DFT results

[PBE] O₂Sn [Pna2₁, No. 33]: D_calc = 3.914 g/cm3, average nearest-neighbour interatomic distance = 1.967 angstrom, mean distance between the tin site and the 4 closest atoms = 1.973 angstrom; vs experimental value: O2Sn (cassiterite, P42/mnm): density = 7 g/cm³ (synthetic)
[r2SCAN] BiLi₂NbO₆ [R3, No. 146], -1.5% biaxial strain in the (0001) plane: average electron effective mass = 0.65 mₑ
[LAK] ORbTeY [Pmm2, No. 25]: calculated VBM–CBM gap = 0.4 eV
[LDA] β-SSn, +2.4% uniaxial strain along [001], other dimensions held: average electron effective mass = 0.21 mₑ; vs experimental value: unstrained SSn (Pnma): electron mass = 0.45 m_e (density-of-states, approximate)
[PBEsol] Br₃CuIn [P2₁/c, No. 14]: formation energy = -0.6 eV per atom
[r2SCAN] Au2BiScO4 [P-3m1], +0.75% biaxial strain in the (0001) plane: strain energy = 0.552 meV atom⁻¹, average in-plane normal stress (+ tensile, − compressive) = 0.972 GPa
[PBE+U] F₁₂LiNi₅ [Cmmm, No. 65]: max. atomic spin moment m_s = 1.830 Bohr magnetons
[PBE] ordered Cd₀.₂₅Zn₀.₇₅O [P3m1, No. 156]: volume per atom = 13 Å^3/atom
[PBE+D3(BJ)] HfZrSe4 [P-3m1], +0.75% biaxial strain in the (0001) plane: volume per atom = 25 Å^3/atom
[PBE] MnCo7 [P4/mmm], +2.4% biaxial strain in the (001) plane: N(E) within ~0.2 eV of E_F = 1.499 states/eV per atom, spin polarization near E_F = -25.04 %, max. atomic spin moment m_s = 1.891 Bohr magnetons
[r2SCAN] Cl₃Fe [P6₃/mcm, No. 193]: N(E) within ~0.2 eV of E_F = 0.389 states/eV per atom, spin polarization near E_F = 48.06 %, max. atomic spin moment m_s = 3.827 Bohr magnetons; vs experimental value: Cl3Fe (rhombohedral): ordered moment = 4.3 μB (for Fe, neutron diffraction)
[CHGNet 0.3.0 (machine-learned potential)] HfZrGe2Se8 [C222], at 4 GPa: volume per atom = 23 Å^3/atom
[LDA] CrGa₄ [Im3̄m, No. 229] (remark: doubtful: it includes the strain energy of another functional's geometry): formation energy = -0.2 eV per atom
[PBEsol] OPb, isolated sheet: ionisation energy = 4.7 eV
[MACE-MPA-0 (machine-learned potential)] Co₂NiPt [Cmmm, No. 65] (remark: without LO-TO splitting): maximum zone-center phonon frequency (no LO-TO splitting) = 250 cm^-1
[PET-MAD-S 1.6 (machine-learned potential)] CHf₂N₄Zr₃ [R3̄m, No. 166], -1% biaxial strain in the (0001) plane: strain energy = 3.013 meV atom⁻¹, average in-plane normal stress (+ tensile, − compressive) = -4.018 GPa
[LAK] CuPt-ordered GaAs₀.₅Sb₀.₅ [R3m, No. 160] (remark: doubtful): N(E) within ~0.2 eV of E_F = 0.006 states/eV per atom
[PW91] C₃Pb₃Si₂ [Amm2, No. 38]: N(E) within ~0.2 eV of E_F = 0.420 states/eV per atom
[BLYP] ordered Zr₀.₅Ti₀.₅O₂ [P2/c, No. 13], +2% biaxial strain in the (010) plane (remark: doubtful): directional harmonic mean hole mass ⟨1/m_h*⟩⁻¹ = 1.780 mₑ
[r2SCAN] SrRuO3 [Pnma], +1.2% biaxial strain in the (100) plane: N(E) within ~0.4 eV of E_F = 0.842 states/eV per atom, strain energy = 2.445 meV atom⁻¹, average in-plane normal stress (+ tensile, − compressive) = 3.097 GPa
[PBE] BiP₂RbSe₆ [P2₁, No. 4]: formation energy = -0.4 eV per atom
[LDA+U] cuprite (Cu₂O), +1.5% uniaxial strain along [001]: lowest zone-center optical phonon frequency (negative if imaginary) = 61.53 cm^-1
[PBEsol] S₂Sb₂SnTe₂ [I4̄m2, No. 119] (remark: doubtful: it includes the strain energy of another functional's geometry): formation energy = -0.1 eV per atom
[r2SCAN] inverse spinel Ga₂MgO₄ [Imma, No. 74], -2.4% uniaxial strain along [010] (remark: doubtful): directional harmonic mean hole mass ⟨1/m_h*⟩⁻¹ = 1.564 mₑ
[r2SCAN+rVV10] AlN [P6̄m2, No. 187] (remark: without LO-TO splitting): maximum zone-center phonon frequency (no LO-TO splitting) = 872 cm^-1; vs experimental value: AlN (F-43m): highest zone-centre phonon = 646 cm⁻¹ (film, infrared spectroscopic ellipsometry)
[optB88-vdW] bct Sn [I4/mmm, No. 139], started as I4/mmm: N(E) within ~0.2 eV of E_F = 0.546 states/eV per atom, mean Fermi speed = 15.00 10⁵ m/s
[PBEsol] M'-O₄TaY [P2/c, No. 13]: formation energy = -3.3 eV per atom; vs experimental value: formation enthalpy = -2067 kJ/mol (M' monoclinic, powder, 298 K, oxide melt solution calorimetry with literature oxide enthalpies)
[PBEsol] beta-MgO₄S: D_calc = 2.929 g/cm3, average nearest-neighbour interatomic distance = 1.562 angstrom, length of lattice vector a = 8.606 angstrom, cell parameter along the b axis = 6.668 angstrom, cell length c = 4.755 angstrom, mean distance between the magnesium site and the 6 closest atoms = 2.110 angstrom; vs experimental value: a = 8.575, b = 6.699, c = 4.742 Å (diffraction, on the paper's own axes); MgO4S (orthorhombic): density = 2.908 g/cm³ (calculated from unit cell, X-ray)
[WC] Pd5AuSn2 [Amm2]: N(E) within ~0.2 eV of E_F = 0.373 states/eV per atom
[LDA] Fe₄PdRu [Cmme, No. 67], +2.4% biaxial strain in the (001) plane: magnetic moment = 1.9 μB per atom
[PBE+D3(BJ)] GaNaSeTe [P6̄m2, No. 187]: N(E) within ~0.2 eV of E_F = 1.080 states/eV per atom
[rSCAN] CNTi₄ [I4̄m2, No. 119], -0.5% biaxial strain in the (001) plane: N(E) within ~0.2 eV of E_F = 0.472 states/eV per atom, strain energy = 0.988 meV atom⁻¹, average in-plane normal stress (+ tensile, − compressive) = -2.354 GPa